DFT results

1. TaNbAsP [Imm2], biaxial ε∥ = -3.6%, (010) plane: SevenNet-0 (machine-learned potential) volume 16.5 Å³/atom
2. Rb3Na2Br5 [I4/mmm], biaxial ε∥ = +1.5%, (001) plane: PBE volume 38.7 Å³/atom
3. tetragonal potassium niobate: PBEsol volume 12.8 Å³/atom [experimental value: volume = 12.98 Å³/atom (diffraction)]
4. Cu2ZnGeTe4 [I-42m]: PBEsol compression modulus 56 GPa
5. wurtzite GaAs [P63mc]: LDA G_VRH 45.37 GPa, E_VRH 112.9 GPa, c11 140.3 GPa, c12 47.39 GPa, c13 30.78 GPa [experimental value: GaAs (F-43m): Young's modulus = 116 GPa; GaAs (phase not stated): shear modulus = 46.6 GPa (isotropic average)]
6. CoPtNi [Imm2], -2% biaxial strain in the (001) plane: PBE DOS within ~0.2 eV of EF 0.935 states/eV per atom, mean magnitude of the group velocity on the Fermi surface 3.277 10⁵ m/s, spin polarization P close to the Fermi level -61.45 %, maximum local spin moment 1.938 μB, strain energy per atom 12.70 meV per atom, average of the two in-plane principal stresses (tension taken as positive) -7.762 GPa
7. VSiC2 [P3m1]: PET-OMat-S (machine-learned potential) lowest zone-center optical phonon frequency (negative if imaginary) 63.51 1/cm
8. GaAlBN3 [P3m1]: PBE unit cell dimension a 2.993 Å, unit-cell edge length c 14.66 Å, volumetric mass density 4.366 g cm⁻³, avg. NN distance rNN 1.745 Å
9. Ba2TiSnO6 [P4/mmm], +1.5% axial strain along [100] at fixed cross-section: PBEsol avg. NN distance rNN 2.172 Å, minimum distance from Ti to its nearest neighbors 1.946 Å, longest Ti–neighbour distance in the first coordination sphere 2.064 Å
10. HgSrN [P42/mmc]: HSE06 calculated energy gap 0.00 eV
11. Al2InGa3As6 [P31m], biaxial ε∥ = -0.8%, (0001) plane: GFN1-xTB (tight binding) (remark: without LO-TO splitting) highest Γ-point phonon frequency 361 1/cm
12. Y2InGaO6 [R3]: PBE me* 0.35 mₑ
13. Li2MgMnF7 [Ima2]: PBE+U maximum local spin moment 3.810 μB
14. Sn2ScIn [Fm-3m]: PBE DOS within ~0.2 eV of EF 1.083 states/eV per atom
15. B2NP [C2/m]: PET-OMat-S+D3(BJ) (machine-learned potential) (remark: without LO-TO splitting) highest Γ-point phonon frequency 1215 1/cm
16. aluminum tantalate [P-4m2]: HSE06 calculated energy gap 4.67 eV
17. WVO4 [I-4m2], started as Imm2: PET-OMat-S (machine-learned potential) energy relative to the I-4m2 phase 0.00 meV per atom
18. HfVO4 [Cmmm]: PBE volume 11.4 Å³/atom
19. Pb2SSe [P-4m2]: AM05 volume 37.7 Å³/atom
20. barium antimonate [P-31m]: PBE static dielectric constant κ 10.2
21. lead(II) fluoride [Fm-3m], biaxial ε∥ = +2.4%, (001) plane: HSE06@PBE calculated lowest direct bandgap 5.845 eV [experimental value: unstrained PbF2 (cubic, Fm-3m): band gap = 5.0 eV]
22. NbMn [Cmmm]: PBE DOS within ~0.2 eV of EF 1.091 states/eV per atom, mean magnitude of the group velocity on the Fermi surface 4.275 10⁵ m/s, spin polarization P close to the Fermi level 34.95 %, maximum local spin moment 1.118 μB
23. InAlP2 [P-4m2], biaxial ε∥ = +1%, (001) plane: PET-OMAD-S (machine-learned potential) volume 23.0 Å³/atom
24. In2SeS [P-3m1], biaxial ε∥ = +1%, (0001) plane: GLLB-SC me* 0.13 mₑ
25. SiSn [P63/mmc]: optB86b-vdW ΔHf 0.35 eV/atom
26. MgCdZnTe3 [P3m1]: PBE+D3(BJ) me* 0.11 mₑ
27. Ba2FeTeO6 [P4/mmm], P4/mmm configuration, 67% heteroatomic pairs: PBEsol volumetric mass density 6.744 g cm⁻³, avg. NN distance rNN 2.202 Å
28. NaCl-type tin monoselenide, biaxial ε∥ = +0.8%, (001) plane: r2SCAN volume 27.6 Å³/atom [experimental value: unstrained SnSe (Fm-3m): volume = 27.27 Å³/atom (diffraction)]
29. NaLi7O4 [Cm]: PBE calculated energy gap 4.34 eV
30. gallium nitride [P63/mmc]: rVV10 volumetric mass density 4.347 g cm⁻³, avg. NN distance rNN 1.864 Å, unit cell dimension a 3.228 Å, unit-cell edge length c 7.088 Å, average of the 3 shortest interatomic distances from the Ga site 1.864 Å [experimental value: GaN (wurtzite, P63mc): density = 6.1 g/cm³ (300 K)]
31. chalcopyrite MgSiN2 [I-42d]: PBE volume 10.8 Å³/atom
32. tantalum trialuminide [I4/mmm], keeping the HfAl3 lattice: PBE avg. NN distance rNN 2.791 Å, average of the 12 shortest interatomic distances from the Ta site 2.914 Å